First-principles data

DD-r²SCANH with spin-orbit coupling gives KAuCl2 [I4/mcm] a computed electronic band gap of 4.97 eV.
DFT-r2SCAN predicts that Th3Fe4Si4 [I4/mmm] has a theoretical density of 8.81 g/cc, a formation energy with respect to competing phases of 16 meV/atom, a cohesive energy of the solid of 5.52 eV per atom and an electronic density of states at the Fermi level N(E_F) of 0.47 per eV per atom.
DFT-PBE predicts that HoZrS2 [P63/mmc] has a formation energy from the elements of -1.72 eV per atom.
DFT-HSE06 predicts that LaHfSbO6 [P312] has a computed electronic band gap of 5.26 eV.
DFT-HSE06 gives Rb2HfO3 [Cmcm] a computed direct band gap of 5.19 eV.
a study of an altermagnet's splitting in HSE06 (with r²SCAN's k-mesh correction) predicts that NbTcO4 [P21] (remark: from a coarse k-mesh) has a mean altermagnetic spin-splitting energy calculated with the HSE06 hybrid functional of 0.123 eV.
DFT-r2SCAN gives Cs3(N3)Se [P-421m] (remark: the crystal is unstable) an energy released on O2 uptake of 3.93 eV per molecule.
r²SCAN+rVV10 predicts that CoVO(PO4) [C2/c] has an atomic volume of 10.9 Å3/atom.
DFT-r2SCAN predicts that CsCdClF2 [P4/mmm] has a net magnetization of 0.00 μ_B/atom.
DFT-HSE06 predicts that CsScMgSb2 [I-4m2] has a computed electronic band gap of 1.55 eV.
DFT-r2SCAN predicts that Mn3BiSb2 [P63/mmc] has an atomic volume of 22.5 Å3/atom.
r²SCAN+U gives Na2BaMn(PO4)2 [P-3m1] an energy above the convex hull with all sodium removed of -41 meV/atom.
r²SCAN+rVV10 gives Ba2BiO3I [P21] a formation energy from the elements of -2.30 eV per atom.
DFT-r2SCAN predicts that G-phase Zr6Co16Ge7 has a largest atom-resolved magnetic moment of 1.37 μ_B, a magnetisation μ_0M of 0.00 T, an absolute DOS spin polarization at E_F of 0.0 % and an energy of the lowest non-ferromagnetic order relative to the ferromagnetic state of -43 meV per magnetic atom.
DFT-r2SCAN gives EuPdTl2 [Cmcm] a theoretical density of 11.11 g/cc, a formation energy with respect to competing phases of -13 meV/atom, a cohesive energy of the solid of 3.11 eV per atom and an electronic density of states at the Fermi level N(E_F) of 0.61 per eV per atom.
r²SCAN+rVV10 fit to orders, Monte Carlo gives CsCoO2 [Cmce] (transition: Néel) a Néel point from a spin-model fit to magnetic orders of 458 K. When CsCoO2 (Cmce) is measured, the Néel temperature is 423.7 K (by muon-spin relaxation).
DFT-r2SCAN gives AgGa2Te3I [Cm] a formation energy from the elements of -0.39 eV per atom.
r²SCAN+rVV10 predicts that RbMn4SbTe3 [Cmcm] has a theoretical density of 4.58 g/cc and a cohesive energy of the solid of 3.38 eV per atom.
r²SCAN with spin-orbit coupling in second variation predicts that FeGeOsO6 [P312] has an orbital magnetic moment of the most magnetic atom (r2SCAN) of 0.025 μ_B.
DFT-r2SCAN predicts that PbZn4HfO8 [C2/m] has a compression modulus of 155 GPa.
r²SCAN linear response, Monte Carlo gives NaLiCoN [Pmmm] an antiferromagnetic ordering temperature T_N from linear-response exchange parameters of 536 K.
DFT-PBE gives Pb2YSbO6 [C2/c] a theoretical density of 8.04 g/cc, a formation energy with respect to competing phases of 12 meV/atom and a cohesive energy of the solid of 5.00 eV per atom.
DFT-r2SCAN gives InSbSe3 [Pnma] an ε_∞ (r2SCAN) of 10.65.
DFT-PBE gives Cs6MgP2Te [R-3m] a formation energy from the elements of -0.54 eV per atom.
r²SCAN+rVV10 predicts that VCl2 [Fd-3m] has a maximum spin polarization of the current over all directions of 0.0 %, a max. AM spin splitting of 0.00 eV, a mean altermagnetic band splitting of 0.000 eV and an E(lowest non-altermagnetic order) − E(lowest altermagnetic order) of -1.1 meV per magnetic atom.
DFT-r2SCAN predicts that Na7AsTe2 [I4/mmm] has a formation energy from the elements of -0.86 eV per atom.
DFT-PBE predicts that LiInI4 [R3] has a computed direct band gap of 2.68 eV.
DFT-HSE06 predicts that LuMg2TaO6 [Cm] has a computed electronic band gap of 5.33 eV.
DFT-r2SCAN predicts that KEuFe4As4 [P4/mmm] has an atomic volume of 20.3 Å3/atom.
DFT-HSE06 predicts that Li2ZrS3 [C2/m] has a computed electronic band gap of 2.06 eV.
DFT-PBE predicts that U2As3 [P4/nmm] has a largest atom-resolved magnetic moment of 1.95 μ_B, a magnetisation μ_0M of 0.00 T, an absolute DOS spin polarization at E_F of 0.0 % and an energy of the lowest non-ferromagnetic order relative to the ferromagnetic state of -7 meV per magnetic atom.
r²SCAN+U gives CsFeMo2O8 [P-3m1] a formation energy from the elements of -1.99 eV per atom.